{"compound": "Au2CCoMg", "space_group": "P4/mmm, no. 123", "method": "rev-vdW-DF2", "magnetic moment [μB per atom]": 0.17}
{"compound": "MnO6PdPt", "space_group": "P-31c, no. 163", "system": "moments aligned ferromagnetically", "method": "DFT (r2SCAN)", "magnetic moment [μB per atom]": 0.33}
{"compound": "VClBr3", "space_group": "Pmn21", "system": "at 0.5 GPa", "method": "rev-vdW-DF2", "magnetic moment [μB per atom]": 0.20}
{"compound": "PuRuB4", "space_group": "Cmmm", "method": "TM", "remark": "not the ground state", "magnetic moment [μB per atom]": 0.75}
{"compound": "Cd2Mn2SSe3", "space_group": "P1", "system": "-1.2% uniaxial strain along [001]", "method": "DFT (r2SCAN)", "magnetic moment [μB per atom]": 0.00}
{"compound": "F6InMnV", "space_group": "P312, no. 149", "method": "DFT-LDA", "magnetic moment [μB per atom]": 0.78}
{"compound": "Cl6Cu2Mo", "space_group": "R-3, no. 148", "method": "r²SCAN+rVV10", "magnetic moment [μB per atom]": 0.22}
{"compound": "Fe3As2O8", "space_group": "P-1", "system": "+2% biaxial strain in the (001) plane", "method": "hybrid DFT (HSE06)", "magnetic moment [μB per atom]": 0.92}
{"compound": "AgCa2CeS4", "space_group": "P2/m, no. 10", "method": "DFT (r2SCAN)", "magnetic moment [μB per atom]": 0.12}
{"compound": "L10 NiPt", "space_group": "P4/mmm", "method": "DFT-LDA", "magnetic moment [μB per atom]": 0.00, "expt.": "NiPt (disordered, Fm-3m): saturation moment per atom 0.25 μB (disordered, vibrating sample magnetometer)"}
{"compound": "Nb3O8V", "space_group": "Pmmm, no. 47", "system": "-0.8% strain applied along the [100] axis", "method": "DFT (r2SCAN)", "magnetic moment [μB per atom]": 0.26}
{"compound": "MnPb4Se2Te3", "space_group": "I4mm, no. 107", "system": "(001) plane strained biaxially by -2.4%", "method": "hybrid DFT (HSE06)", "remark": "not the ground state", "magnetic moment [μB per atom]": 0.50}
{"compound": "Br10Cl2Cs3Ir2Rb", "space_group": "Pmm2, no. 25", "system": "at 8 gigapascals", "method": "HSE12", "remark": "doubtful: the run may have ended in a false, metastable or unconverged electronic or spin state", "magnetic moment [μB per atom]": 0.00}
{"compound": "F6MoRa", "space_group": "R-3m, no. 166", "system": "(11-20) plane strained biaxially by +2%", "method": "mBEEF", "magnetic moment [μB per atom]": 0.25}
{"compound": "SSiU", "space_group": "P4/nmm, no. 129", "method": "DFT (r2SCAN)", "magnetic moment [μB per atom]": 0.76}
{"compound": "AlFeNiTi", "space_group": "F-43m, no. 216", "method": "mBEEF", "remark": "doubtful", "magnetic moment [μB per atom]": 0.25}
{"compound": "BiF6Ti", "space_group": "R-3, no. 148", "system": "-0.75% strain applied along the [0001] axis", "method": "DFT (r2SCAN)", "magnetic moment [μB per atom]": 0.12}
{"compound": "Cu3MoNi3Ru", "space_group": "Amm2, no. 38", "method": "hybrid DFT (HSE06)", "magnetic moment [μB per atom]": 0.42}
{"compound": "CoGeMn", "space_group": "I4mm, no. 107", "method": "HISS", "remark": "doubtful: it relaxed to a cell whose proportions differ from the given one's by over 8%", "magnetic moment [μB per atom]": 2.00, "expt.": "CoGeMn (TiNiSi type, Pnma): saturation moment per atom 1.38 μB"}
{"compound": "Co7Ni5", "space_group": "Pmm2, no. 25", "system": "+1% strain applied along the [001] axis", "method": "hybrid DFT (HSE06)", "remark": "doubtful: the cell isn't fully relaxed", "magnetic moment [μB per atom]": 1.63}
{"compound": "MgN2V", "space_group": "R-3m, no. 166", "system": "AFM, alternating (0001) planes", "method": "DFT (r2SCAN)", "magnetic moment [μB per atom]": 0.00}
{"compound": "C4Cr2NbTa", "space_group": "Imma, no. 74", "system": "ordered, space group Imma, 62% unlike pairs", "method": "optPBE-vdW", "remark": "not the ground state", "magnetic moment [μB per atom]": 0.48}
{"compound": "neptunium(III) chloride", "space_group": "P6_3/m, no. 176", "system": "+1.5% strain applied along the [0001] axis", "method": "DFT (r2SCAN)", "magnetic moment [μB per atom]": 1.00}
{"compound": "F12MnSnTl4", "space_group": "R-3m, no. 166", "method": "optB88-vdW", "magnetic moment [μB per atom]": 0.17}
{"compound": "Co2Ag2CuRh", "space_group": "C2/m", "method": "DFT (r2SCAN)", "magnetic moment [μB per atom]": 0.79}
{"compound": "Tl2LiMnH6", "space_group": "P-3m1", "system": "at 6 GPa", "method": "DFT-LDA", "magnetic moment [μB per atom]": 0.18}
{"compound": "Co3Mn", "space_group": "P6_3/mmc, no. 194", "method": "WC", "magnetic moment [μB per atom]": 1.89, "expt.": "Co0.75Mn0.25 (alloy, Fm-3m): saturation moment per atom 0.5 μB (magnetisation)"}
{"compound": "Mn3STe2", "space_group": "P3m1, no. 156", "system": "lattice fixed to that of Zn3STe2", "method": "MS1", "magnetic moment [μB per atom]": 2.47}
{"compound": "Cu7Fe", "space_group": "I4/mmm, no. 139", "method": "hybrid DFT (HSE06)", "magnetic moment [μB per atom]": 0.43}
{"compound": "IrMn7", "space_group": "Fm-3m, no. 225", "system": "-0.5% strain applied along the [001] axis", "method": "DFT (r2SCAN)", "magnetic moment [μB per atom]": 3.47}
{"compound": "vanadium(IV) carbide", "space_group": "P-6m2, no. 187", "method": "PBEsol+SOC", "magnetic moment [μB per atom]": 0.32}
{"compound": "CoNi7", "space_group": "Fm-3m", "method": "AM05", "magnetic moment [μB per atom]": 0.75}